Relaxed structures from a DFT study of Ag on Zr's site in ZrO2 (P42/nmc)

They can include metastable forms and reference structures, such as a clean host or a free molecule. Learned potentials proposed many of the starting structures, and made any amorphous part.

A periodic cell (1 Ag, 40 O and 19 Zr atoms, charge +1), relaxed in r2SCAN with forces of up to 0.38 eV/Å left:
60
Lattice="3.6008 7.2017 -5.2272 3.6008 7.2017 5.2272 7.2017 -3.6008 -5.2272" pbc="T T T"
O 9.891 2.707 -7.997
O 8.138 4.64 -7.499
Zr 6.358 4.554 -6.518
Zr 9.979 4.505 -6.42
O 6.181 6.338 -5.466
O 9.909 2.659 -5.402
O 6.22 2.767 -5.429
O 9.907 6.37 -5.376
O 13.453 10.009 -5.383
O 8.033 8.113 -5.111
O 8.05 0.989 -4.99
O 11.957 7.971 -4.972
O 4.243 4.454 -4.937
O 8.125 4.53 -4.922
Zr 8.031 -0.784 -3.985
Zr 8.316 9.815 -3.957
Zr 4.598 2.745 -3.85
Zr 8.152 2.767 -3.863
Zr 8.055 6.386 -3.908
Zr 11.796 9.824 -3.929
Zr 4.518 6.321 -3.836
Zr 11.551 6.255 -3.765
O 6.357 9.96 -3.056
O 6.327 5.98 -2.924
O 6.379 -0.963 -2.771
O 6.343 2.72 -2.806
O 9.944 2.7 -2.794
O 10.013 9.987 -2.81
O 9.8 6.244 -2.729
O 8.242 8.156 -2.599
O 4.607 0.891 -2.429
O 8.136 0.914 -2.392
O 11.666 8.055 -2.361
O 4.447 4.371 -2.307
O 8.171 11.788 -2.347
O 8.143 4.366 -2.243
O 4.626 7.881 -2.161
O 6.399 9.862 -1.607
Zr 2.764 0.922 -1.381
Zr 6.363 0.84 -1.332
Zr 2.661 4.538 -1.265
Zr 6.314 4.452 -1.306
Zr 9.823 8.2 -1.325
Zr 6.35 11.977 -1.322
Zr 9.89 4.621 -1.183
Ag 6.297 7.994 -1.023
O 2.572 2.714 -0.321
O 6.398 2.579 -0.181
O 6.208 6.236 -0.197
O 9.828 6.434 -0.138
O 7.947 8.175 0.174
O 4.542 4.432 0.27
O 8.044 4.516 0.351
O 0.739 0.944 0.468
O 4.274 8.105 0.465
Zr 4.525 6.22 1.324
Zr 8.13 6.287 1.382
O 6.297 9.729 2.125
O 6.315 6.41 2.373
O 4.47 8.194 3.061

A periodic cell (1 Ag, 40 O and 19 Zr atoms, charge +1, atomic moments summing to 1.9 μB), relaxed in r2SCAN with forces of up to 0.63 eV/Å left:
60
Lattice="3.6008 7.2017 -5.2272 3.6008 7.2017 5.2272 7.2017 -3.6008 -5.2272" pbc="T T T"
O 9.903 2.667 -8.012
O 8.123 4.531 -7.525
Zr 6.349 4.522 -6.495
Zr 9.98 4.512 -6.5
O 6.214 6.298 -5.452
O 6.271 2.747 -5.406
O 9.958 2.717 -5.414
O 9.957 6.311 -5.403
O 13.493 10.028 -5.38
O 8.094 0.95 -4.955
O 11.939 8.018 -4.952
O 8.061 8.063 -4.982
O 4.27 4.438 -4.944
O 8.107 4.519 -4.923
Zr 8.006 -0.882 -3.969
Zr 8.121 2.723 -3.874
Zr 4.496 6.317 -3.882
Zr 8.012 6.3 -3.865
Zr 8.259 9.822 -3.945
Zr 11.77 9.856 -3.897
Zr 4.599 2.734 -3.81
Zr 11.568 6.306 -3.792
O 6.326 10.078 -3.067
O 6.26 6.008 -2.895
O 6.316 -0.916 -2.802
O 6.343 2.731 -2.787
O 9.943 2.719 -2.823
O 9.804 6.327 -2.764
O 9.953 9.868 -2.8
O 8.099 0.976 -2.359
O 4.525 8.046 -2.397
O 8.059 8.118 -2.406
O 4.562 0.922 -2.327
O 4.447 4.369 -2.279
O 8.13 4.441 -2.276
O 11.676 8.039 -2.32
O 8.185 11.79 -2.349
O 6.29 9.943 -1.61
Zr 6.346 0.849 -1.297
Zr 2.701 0.911 -1.328
Zr 6.294 4.454 -1.285
Zr 9.819 8.168 -1.282
Zr 6.343 12.004 -1.345
Zr 2.668 4.543 -1.242
Zr 9.885 4.601 -1.24
Ag 6.291 8.001 -1.062
O 2.647 2.705 -0.309
O 6.362 2.608 -0.167
O 9.882 6.373 -0.17
O 6.299 6.17 -0.125
O 0.875 0.924 0.286
O 4.514 4.441 0.291
O 8.101 4.495 0.345
O 4.545 8.136 0.298
O 8.062 8.152 0.284
Zr 4.566 6.243 1.318
Zr 8.082 6.3 1.357
O 6.288 9.767 2.133
O 6.326 6.393 2.419
O 4.454 8.168 2.923

A periodic cell (1 Ag, 96 O and 47 Zr atoms, charge +1), relaxed in r2SCAN:
144
Lattice="0 -7.2017 10.4544 7.2017 -10.8025 0 7.2017 10.8025 0" pbc="T T T"
O 4.476 0.896 0.146
O 8.059 -6.282 0.236
O 4.493 4.481 0.237
O 4.502 -6.309 0.282
O 4.497 -2.689 0.281
O 8.094 -2.702 0.296
O 11.679 -2.718 0.269
O 0.82 0.88 0.336
O 8.122 0.907 0.264
O 11.684 0.911 0.274
O 8.089 4.501 0.275
O 8.074 8.092 0.286
Zr 7.998 -8.069 1.229
Zr 4.523 -4.48 1.321
Zr 8.084 -4.489 1.305
Zr 11.727 -4.535 1.282
Zr 8.084 -0.903 1.296
Zr 11.744 -0.906 1.301
Zr 4.52 -0.844 1.318
Zr 4.65 2.644 1.257
Zr 8.152 2.704 1.293
Zr 11.704 2.695 1.328
Zr 8.104 6.299 1.329
Zr 0.955 -0.916 1.382
O 9.915 -8.1 2.209
O 2.765 -1.169 2.289
O 9.896 -0.905 2.308
O 6.298 6.282 2.35
O 6.322 -8.207 2.38
O 2.71 -4.537 2.359
O 6.32 -4.534 2.356
O 9.909 -4.517 2.364
O 6.317 -1.029 2.375
O 13.509 -0.884 2.37
O 9.904 2.682 2.364
O 6.367 2.795 2.353
O 4.664 0.909 2.646
O 8.1 -6.325 2.825
O 4.503 4.519 2.848
O 4.525 -6.353 2.884
O 0.871 -2.761 2.91
O 4.538 -2.847 2.93
O 8.123 -2.744 2.912
O 11.701 -2.695 2.883
O 8.07 0.882 2.873
O 11.693 0.88 2.909
O 8.122 4.524 2.906
O 8.208 -10.094 3.007
O 9.947 -8.17 3.644
Zr 2.723 -6.288 3.933
Zr 6.323 -6.315 3.902
Zr 9.895 -6.036 3.871
Zr 2.716 -2.757 3.866
Zr 9.919 -2.607 3.898
Zr 6.253 0.895 3.871
Zr 9.896 0.913 3.902
Zr 6.309 4.469 3.881
Zr 6.332 -9.94 3.974
Zr 6.322 -2.699 3.955
Zr 13.483 -2.747 3.958
Ag 2.67 0.757 4.2
O 6.242 -11.751 4.981
O 6.266 -8.061 4.997
O 6.377 -4.569 4.978
O 13.355 -4.583 4.975
O 2.664 -4.515 4.992
O 9.834 -4.368 5
O 2.565 -1.024 5.024
O 9.88 -0.876 4.968
O 6.196 -0.843 4.974
O 6.201 2.681 4.991
O 9.893 2.698 4.969
O 4.301 0.924 5.438
O 4.498 -9.904 5.512
O 8.286 -6.399 5.457
O 11.416 -6.388 5.481
O 4.456 -6.29 5.481
O 0.769 -2.766 5.528
O 4.513 -2.721 5.508
O 7.993 -2.665 5.534
O 11.675 -2.709 5.519
O 8.087 0.907 5.506
O 8.052 4.477 5.513
O 7.845 -9.907 5.637
Zr 4.433 -8.1 6.507
Zr 4.456 -4.519 6.548
Zr 8.079 -4.515 6.523
Zr 11.66 -4.521 6.535
Zr 4.474 -0.934 6.55
Zr 11.675 -0.904 6.548
Zr 8.108 2.68 6.534
Zr 8.03 -11.754 6.56
Zr 7.923 -8.123 6.614
Zr 11.778 -8.097 6.603
Zr 0.859 -4.538 6.577
Zr 8.079 -0.881 6.556
O 9.859 -8.213 7.276
O 6.245 -11.732 7.622
O 9.858 -11.673 7.582
O 2.669 -8.093 7.589
O 9.873 -4.582 7.589
O 2.667 -4.472 7.601
O 6.276 -4.511 7.579
O 13.444 -4.537 7.59
O 6.278 -0.937 7.586
O 9.871 -0.943 7.585
O 6.345 2.705 7.627
O 6.176 -8.082 7.651
O 8.064 -13.508 8.118
O 4.453 -9.928 8.125
O 8.055 -6.357 8.098
O 11.682 -6.399 8.108
O 4.45 -6.258 8.067
O 8.09 -2.757 8.124
O 4.465 -2.677 8.1
O 11.66 -2.747 8.114
O 4.519 0.908 8.084
O 8.088 0.868 8.128
O 8.035 -9.863 8.183
O 0.879 -6.261 8.152
Zr 6.255 -13.483 9.15
Zr 9.882 -9.929 9.113
Zr 6.242 -6.313 9.126
Zr 9.863 -6.261 9.145
Zr 6.278 -2.7 9.131
Zr 2.676 -9.891 9.186
Zr 6.237 -9.896 9.196
Zr 2.687 -6.287 9.158
Zr 13.487 -6.323 9.184
Zr 2.67 -2.708 9.164
Zr 9.879 -2.676 9.162
Zr 6.297 0.895 9.185
O 9.887 -8.106 10.063
O 6.302 -15.298 10.21
O 6.274 -11.697 10.215
O 9.885 -11.708 10.191
O 2.652 -8.079 10.19
O 6.307 -8.08 10.224
O 13.438 -8.121 10.206
O 2.637 -4.502 10.233
O 6.284 -4.518 10.2
O 9.895 -4.492 10.203
O 6.28 -0.914 10.199
O 9.896 -0.896 10.207

The host's own cell (ZrO2), relaxed in HSE06 with the lattice held:
{"group": "P4_2/nmc", "origin": 2, "cell": {"a": 3.601, "c": 5.227}, "sites": [["O", "4d", 0.25, 0.25, 0.0548], ["Zr", "2a", 0.25, 0.75, 0.25]]}

A periodic cell (1 Ag, 40 O and 19 Zr atoms, charge +1), relaxed in HSE06:
60
Lattice="3.6008 7.2017 -5.2272 3.6008 7.2017 5.2272 7.2017 -3.6008 -5.2272" pbc="T T T"
O 9.883 2.701 -8.009
O 8.144 4.676 -7.466
Zr 6.359 4.554 -6.515
Zr 9.982 4.505 -6.404
O 6.179 6.342 -5.482
O 9.905 2.661 -5.41
O 6.216 2.765 -5.445
O 9.906 6.377 -5.384
O 13.454 10.008 -5.395
O 8.024 8.123 -5.108
O 8.058 1 -4.983
O 11.96 7.969 -4.967
O 4.246 4.456 -4.934
O 8.127 4.532 -4.896
Zr 8.036 -0.77 -3.999
Zr 8.331 9.82 -3.955
Zr 4.594 2.75 -3.852
Zr 8.06 6.398 -3.922
Zr 11.802 9.814 -3.945
Zr 8.158 2.768 -3.848
Zr 4.52 6.323 -3.825
Zr 11.54 6.254 -3.751
O 6.355 9.941 -3.031
O 6.341 5.969 -2.947
O 6.397 -0.948 -2.78
O 6.336 2.724 -2.822
O 9.955 2.678 -2.802
O 10.03 9.999 -2.824
O 9.787 6.226 -2.733
O 8.274 8.166 -2.61
O 4.608 0.888 -2.428
O 8.135 0.928 -2.385
O 11.661 8.044 -2.354
O 4.445 4.374 -2.306
O 8.18 11.78 -2.344
O 8.146 4.33 -2.209
O 4.626 7.834 -2.125
O 6.372 9.849 -1.63
Zr 2.761 0.924 -1.386
Zr 6.365 0.843 -1.34
Zr 6.311 4.447 -1.318
Zr 2.659 4.54 -1.268
Zr 9.829 8.206 -1.331
Zr 6.355 11.973 -1.323
Zr 9.889 4.628 -1.171
Ag 6.288 7.988 -1.013
O 2.554 2.718 -0.35
O 6.393 2.581 -0.193
O 6.195 6.233 -0.219
O 9.833 6.445 -0.14
O 7.925 8.177 0.168
O 4.532 4.428 0.27
O 8.057 4.52 0.378
O 0.739 0.948 0.486
O 4.258 8.105 0.488
Zr 4.525 6.211 1.318
Zr 8.139 6.288 1.397
O 6.295 9.733 2.107
O 6.312 6.418 2.355
O 4.467 8.207 3.077

A periodic cell (1 Ag, 40 O and 19 Zr atoms, charge +1, net moment 2 μB), relaxed in HSE06:
60
Lattice="3.6008 7.2017 -5.2272 3.6008 7.2017 5.2272 7.2017 -3.6008 -5.2272" pbc="T T T"
O 9.9 2.661 -8.027
O 8.125 4.528 -7.508
Zr 6.351 4.522 -6.495
Zr 9.979 4.51 -6.493
O 6.211 6.301 -5.464
O 6.268 2.748 -5.426
O 9.969 2.717 -5.424
O 9.971 6.309 -5.42
O 13.491 10.036 -5.392
O 8.066 8.055 -4.975
O 8.104 0.953 -4.942
O 4.265 4.441 -4.936
O 8.115 4.519 -4.909
O 11.935 8.027 -4.942
Zr 8.01 -0.872 -3.972
Zr 8.246 9.809 -3.955
Zr 8.125 2.726 -3.866
Zr 4.492 6.32 -3.885
Zr 8.007 6.295 -3.853
Zr 11.77 9.862 -3.899
Zr 4.592 2.739 -3.811
Zr 11.572 6.31 -3.789
O 6.325 10.068 -3.01
O 6.252 5.986 -2.914
O 6.325 -0.912 -2.818
O 6.343 2.74 -2.805
O 9.944 2.715 -2.83
O 9.804 6.317 -2.777
O 9.938 9.863 -2.819
O 4.534 8.028 -2.374
O 8.046 8.098 -2.4
O 4.564 0.927 -2.317
O 8.098 0.988 -2.35
O 4.441 4.354 -2.267
O 8.132 4.441 -2.26
O 11.67 8.035 -2.309
O 8.192 11.818 -2.336
O 6.302 9.955 -1.607
Zr 6.346 0.847 -1.301
Zr 2.7 0.91 -1.336
Zr 6.291 4.447 -1.291
Zr 9.8 8.17 -1.29
Zr 6.344 12.011 -1.345
Zr 2.664 4.539 -1.246
Zr 9.892 4.608 -1.24
Ag 6.276 8.002 -1.054
O 2.653 2.7 -0.322
O 6.353 2.607 -0.182
O 9.884 6.379 -0.178
O 6.293 6.164 -0.144
O 0.873 0.932 0.3
O 4.511 4.434 0.308
O 4.561 8.139 0.304
O 8.056 8.157 0.285
O 8.103 4.499 0.361
Zr 4.571 6.233 1.32
Zr 8.085 6.305 1.348
O 6.287 9.771 2.116
O 6.336 6.402 2.398
O 4.456 8.174 2.932

The host's own cell (ZrO2), relaxed in DD-RSH-CAM with the lattice held:
{"group": "P4_2/nmc", "origin": 2, "cell": {"a": 3.601, "c": 5.227}, "sites": [["O", "4d", 0.25, 0.25, 0.0571], ["Zr", "2a", 0.25, 0.75, 0.25]]}

A periodic cell (1 Ag, 40 O and 19 Zr atoms, net moment 1 μB), relaxed in DD-RSH-CAM with forces of up to 0.16 eV/Å left:
60
Lattice="3.6008 7.2017 -5.2272 3.6008 7.2017 5.2272 7.2017 -3.6008 -5.2272" pbc="T T T"
O 9.951 2.801 -8.096
O 8.104 4.541 -7.544
Zr 6.347 4.48 -6.503
Zr 10.008 4.49 -6.496
O 6.316 6.314 -5.569
O 6.217 2.668 -5.513
O 9.853 2.66 -5.497
O 9.845 6.31 -5.486
O 13.455 9.903 -5.489
O 4.479 4.524 -4.967
O 8.057 0.884 -4.925
O 8.072 4.457 -4.947
O 8.096 8.106 -4.901
O 11.623 8.124 -4.887
Zr 8.095 6.247 -3.957
Zr 8.142 2.687 -3.879
Zr 4.498 2.762 -3.926
Zr 4.536 6.294 -3.893
Zr 11.654 6.331 -3.878
Zr 8.14 9.926 -3.946
Zr 11.748 9.921 -3.906
Zr 8.195 -0.897 -3.847
O 6.324 6 -3.028
O 6.371 10.198 -2.988
O 2.694 2.591 -2.943
O 9.926 2.614 -2.883
O 6.306 2.775 -2.933
O 9.87 6.429 -2.854
O 9.933 9.848 -2.895
O 6.383 -1.005 -2.842
O 4.442 4.415 -2.36
O 8.136 8.114 -2.384
O 4.592 0.882 -2.332
O 8.072 0.946 -2.301
O 8.195 4.454 -2.324
O 11.771 8.098 -2.301
O 8.213 11.786 -2.345
O 4.7 8.117 -2.132
Zr 2.753 0.896 -1.373
Zr 6.323 4.486 -1.42
Zr 6.363 11.732 -1.387
Zr 10.01 8.093 -1.284
Zr 6.332 0.909 -1.226
Zr 2.734 4.482 -1.249
Zr 9.91 4.514 -1.203
Ag 6.286 8.102 -0.841
O 6.111 6.222 -0.379
O 2.664 2.667 -0.308
O 6.273 2.727 -0.299
O 6.231 9.993 -0.315
O 9.829 6.34 -0.224
O 4.443 4.484 0.263
O 8.079 4.517 0.308
O 7.933 8.081 0.287
O 0.838 0.903 0.428
O 4.201 8.109 0.485
Zr 4.512 6.26 1.312
Zr 8.198 6.254 1.387
O 6.335 6.426 2.255
O 4.47 8.129 3.033

A periodic cell (1 Ag, 40 O and 19 Zr atoms, charge +1, net moment 2 μB), relaxed in DD-RSH-CAM with forces of up to 0.16 eV/Å left:
60
Lattice="3.6008 7.2017 -5.2272 3.6008 7.2017 5.2272 7.2017 -3.6008 -5.2272" pbc="T T T"
O 9.898 2.658 -8.042
O 8.127 4.534 -7.489
Zr 6.355 4.527 -6.494
Zr 9.957 4.512 -6.472
O 6.207 6.301 -5.475
O 9.971 2.717 -5.439
O 6.27 2.754 -5.441
O 9.982 6.314 -5.43
O 13.49 10.028 -5.407
O 8.065 8.054 -4.966
O 8.114 0.961 -4.931
O 4.265 4.44 -4.927
O 8.123 4.524 -4.892
O 11.925 8.034 -4.93
Zr 8.012 -0.855 -3.983
Zr 8.249 9.8 -3.956
Zr 8.133 2.73 -3.859
Zr 4.488 6.311 -3.895
Zr 11.769 9.867 -3.901
Zr 4.593 2.732 -3.812
Zr 8.006 6.303 -3.844
Zr 11.574 6.312 -3.785
O 6.324 10.066 -3.019
O 6.246 5.978 -2.928
O 6.33 -0.909 -2.829
O 6.345 2.745 -2.82
O 9.95 2.707 -2.842
O 9.806 6.305 -2.79
O 9.939 9.863 -2.833
O 4.521 8.017 -2.355
O 8.054 8.093 -2.4
O 4.564 0.932 -2.303
O 8.099 0.994 -2.338
O 4.437 4.345 -2.256
O 11.669 8.027 -2.299
O 8.196 11.829 -2.324
O 8.131 4.439 -2.242
O 6.3 9.95 -1.63
Zr 6.347 12.006 -1.352
Zr 6.346 0.849 -1.302
Zr 2.702 0.905 -1.335
Zr 6.284 4.448 -1.295
Zr 9.788 8.174 -1.296
Zr 2.662 4.539 -1.245
Zr 9.894 4.609 -1.238
Ag 6.252 8 -1.052
O 2.646 2.698 -0.331
O 6.347 2.609 -0.197
O 6.288 6.162 -0.154
O 9.896 6.381 -0.195
O 0.862 0.933 0.327
O 4.508 4.426 0.321
O 4.559 8.137 0.313
O 8.083 8.154 0.302
O 8.114 4.504 0.378
Zr 4.576 6.22 1.315
Zr 8.092 6.317 1.344
O 6.287 9.766 2.105
O 6.34 6.412 2.383
O 4.459 8.177 2.949

A periodic cell (40 O and 20 Zr atoms), relaxed in DD-RSH-CAM with forces of up to 0.11 eV/Å left:
60
Lattice="3.6008 7.2017 -5.2272 3.6008 7.2017 5.2272 7.2017 -3.6008 -5.2272" pbc="T T T"
O 9.89 2.705 -8.132
O 8.107 4.53 -7.544
Zr 6.316 4.519 -6.521
Zr 9.913 4.517 -6.538
O 6.259 2.71 -5.525
O 9.912 2.717 -5.523
O 6.315 6.32 -5.517
O 9.863 6.309 -5.521
O 13.47 9.909 -5.523
O 8.08 0.928 -4.927
O 4.497 4.53 -4.929
O 8.072 4.498 -4.926
O 8.092 8.13 -4.93
O 11.685 8.092 -4.927
Zr 4.503 2.714 -3.952
Zr 8.108 -0.885 -3.949
Zr 8.104 2.714 -3.889
Zr 4.506 6.314 -3.893
Zr 8.102 6.319 -3.943
Zr 11.706 6.316 -3.889
Zr 8.11 9.92 -3.89
Zr 11.705 9.911 -3.944
O 6.324 -0.906 -2.907
O 2.721 2.692 -2.911
O 6.284 2.696 -2.909
O 9.921 2.699 -2.91
O 6.318 6.3 -2.902
O 9.887 6.305 -2.909
O 6.294 9.917 -2.909
O 9.922 9.894 -2.91
O 4.508 0.865 -2.313
O 8.106 0.928 -2.313
O 4.5 4.524 -2.312
O 8.104 4.467 -2.315
O 4.509 8.08 -2.315
O 8.101 8.123 -2.311
O 11.71 8.073 -2.312
O 8.116 11.683 -2.313
Zr 2.706 0.918 -1.31
Zr 6.311 0.911 -1.306
Zr 2.71 4.517 -1.304
Zr 6.305 4.514 -1.308
Zr 9.904 4.507 -1.299
Zr 6.306 8.11 -1.297
Zr 9.907 8.112 -1.304
Zr 6.313 11.708 -1.315
O 2.66 2.714 -0.295
O 6.316 2.713 -0.295
O 6.268 6.309 -0.29
O 9.916 6.311 -0.293
O 6.327 9.919 -0.293
O 0.884 0.895 0.302
O 4.491 4.499 0.3
O 8.095 4.525 0.295
O 4.494 8.129 0.295
O 8.087 8.095 0.304
Zr 4.51 6.315 1.287
Zr 8.109 6.31 1.336
O 6.29 6.301 2.324
O 4.502 8.124 2.91

A periodic cell (1 Ag, 40 O and 19 Zr atoms, charge +1), relaxed in HSE06 with forces of up to 0.18 eV/Å left:
60
Lattice="3.6008 7.2017 -5.2272 3.6008 7.2017 5.2272 7.2017 -3.6008 -5.2272" pbc="T T T"
O 9.841 2.708 -8.002
O 8.14 4.821 -7.378
Zr 6.351 4.571 -6.492
Zr 9.979 4.527 -6.384
O 6.196 2.779 -5.45
O 6.17 6.376 -5.475
O 9.9 2.674 -5.408
O 9.875 6.403 -5.351
O 13.483 9.967 -5.405
O 7.992 8.204 -5.122
O 8.038 1.044 -5.013
O 4.271 4.451 -4.971
O 11.973 7.923 -5.009
O 8.121 4.547 -4.848
Zr 8.051 -0.736 -4.042
Zr 8.049 6.476 -3.978
Zr 11.82 9.746 -4.004
Zr 4.584 2.743 -3.88
Zr 8.395 9.871 -3.902
Zr 8.183 2.787 -3.809
Zr 4.517 6.318 -3.804
Zr 11.503 6.23 -3.708
O 6.357 9.911 -3.06
O 6.379 5.949 -2.951
O 6.449 -0.937 -2.75
O 6.307 2.699 -2.828
O 10.009 2.655 -2.816
O 10.113 10.038 -2.805
O 9.713 6.172 -2.717
O 8.316 8.203 -2.623
O 4.62 0.865 -2.434
O 8.154 0.952 -2.414
O 11.639 8.005 -2.38
O 8.199 11.698 -2.398
O 4.426 4.399 -2.347
O 8.138 4.183 -2.121
O 4.623 7.745 -2.094
O 6.331 9.819 -1.661
Zr 6.388 0.846 -1.356
Zr 2.769 0.951 -1.413
Zr 6.279 4.436 -1.352
Zr 2.641 4.563 -1.282
Zr 9.841 8.223 -1.298
Zr 6.378 11.947 -1.347
Zr 9.871 4.632 -1.12
Ag 6.296 7.956 -1.021
O 2.452 2.738 -0.387
O 6.422 2.586 -0.178
O 6.219 6.197 -0.224
O 9.832 6.47 -0.116
O 4.501 4.411 0.214
O 7.931 8.182 0.154
O 8.142 4.507 0.449
O 0.68 0.947 0.533
O 4.256 8.105 0.487
Zr 4.535 6.19 1.27
Zr 8.159 6.277 1.446
O 6.293 9.709 2.087
O 6.275 6.442 2.348
O 4.45 8.267 3.11

A periodic cell (1 Ag, 40 O and 19 Zr atoms, charge +1), relaxed in DD-RSH-CAM with forces of up to 0.40 eV/Å left:
60
Lattice="3.6008 7.2017 -5.2272 3.6008 7.2017 5.2272 7.2017 -3.6008 -5.2272" pbc="T T T"
O 9.842 2.69 -8.019
O 8.15 4.829 -7.374
Zr 6.359 4.569 -6.502
Zr 9.983 4.523 -6.371
O 6.185 2.78 -5.471
O 6.176 6.367 -5.488
O 9.902 2.677 -5.422
O 9.883 6.402 -5.362
O 13.471 9.972 -5.423
O 7.992 8.19 -5.11
O 8.045 1.042 -4.995
O 4.253 4.454 -4.953
O 11.961 7.939 -4.988
O 8.132 4.54 -4.843
Zr 8.051 -0.735 -4.036
Zr 8.057 6.461 -3.975
Zr 11.82 9.76 -4.01
Zr 4.579 2.743 -3.882
Zr 8.388 9.86 -3.911
Zr 8.184 2.786 -3.801
Zr 4.513 6.327 -3.808
Zr 11.511 6.231 -3.708
O 6.374 5.947 -2.964
O 6.358 9.916 -3.049
O 6.443 -0.914 -2.762
O 10.006 2.638 -2.829
O 6.309 2.704 -2.845
O 10.109 10.036 -2.827
O 9.721 6.165 -2.731
O 8.324 8.2 -2.625
O 4.613 0.872 -2.424
O 8.156 0.953 -2.396
O 11.639 7.997 -2.362
O 8.203 11.72 -2.38
O 4.428 4.389 -2.331
O 8.139 4.184 -2.118
O 4.618 7.737 -2.084
O 6.339 9.818 -1.666
Zr 6.383 0.846 -1.361
Zr 2.761 0.945 -1.407
Zr 6.28 4.433 -1.351
Zr 2.641 4.561 -1.276
Zr 9.843 8.224 -1.301
Zr 6.382 11.946 -1.345
Zr 9.875 4.638 -1.122
Ag 6.289 7.956 -1.023
O 2.462 2.737 -0.384
O 6.405 2.588 -0.192
O 6.198 6.202 -0.241
O 9.842 6.469 -0.128
O 4.502 4.412 0.238
O 7.925 8.175 0.156
O 8.137 4.519 0.444
O 0.684 0.949 0.541
O 4.252 8.106 0.498
Zr 4.54 6.19 1.275
Zr 8.168 6.282 1.446
O 6.293 9.708 2.091
O 6.286 6.447 2.334
O 4.451 8.265 3.117
